[TPSS] strontium metatantalate in P4/mmm, Nb_{Ta}, sublattice concentration 1/8: computed widest gap near the Fermi level = 2.071 eV, computed gap between filled and empty levels = 2.071 eV [measured: undoped SrTa2O6 (Pnma): band gap = 4.4 eV (powder, diffuse-reflection absorption spectroscopy)]
[TM] Mg2CdZnSe4 in I-42m: hole mass (harmonic mean over directions) = 0.389 m_e